{"compound": "H5 In1 Rb2", "space_group": "P4/mmm, no. 123", "method": "LDA", "formation energy [eV per atom]": -0.27}
{"compound": "Ba2 Ir1 Nb1 O6", "space_group": "Fm3̄m, no. 225", "method": "BLYP", "remark": "doubtful", "mean electron effective mass [electron masses]": 0.40}
{"compound": "Co3 Ni4 Pt1", "space_group": "Cm, no. 8", "method": "HISS", "density of states within about 0.2 eV of the Fermi level [states/eV per atom]": 0.230, "spin polarisation near the Fermi level [%]": -15.43, "largest spin moment on one atom [μB]": 2.194}
{"compound": "ordered Cd₀.₅Mg₀.₅S₀.₅Se₀.₅", "space_group": "R3m, no. 160", "method": "HSE06", "calculated band gap [eV]": 2.21}
{"compound": "C24H18N6", "space_group": "P-1", "system": "at 1.5 GPa", "method": "r2SCAN+D3(BJ)", "remark": "doubtful: two programs disagree under rVV10", "lattice constant a [Å]": 6.482, "lattice constant c [Å]": 9.257, "lab value": "C24H18N6 (P-1): a = 6.899, b = 8.655, c = 9.67 Å (single crystal, 298 K, single-crystal X-ray diffraction, on the paper's own axes)"}
{"compound": "Co5 Mo1", "space_group": "Cmmm, no. 65", "method": "PET-OMat-S (machine-learned potential)", "lowest optical phonon at the zone centre (negative if imaginary) [cm⁻¹]": 157.9}
{"compound": "Au3 Cu1 Mg2 Zn10", "space_group": "Cm, no. 8", "method": "PET-OMat-S (machine-learned potential)", "volume [Å³ per atom]": 16.3}
{"compound": "CuPo", "space_group": "F-43m", "method": "PET-MAD-S 1.6 (machine-learned potential)", "bulk modulus [GPa]": 61}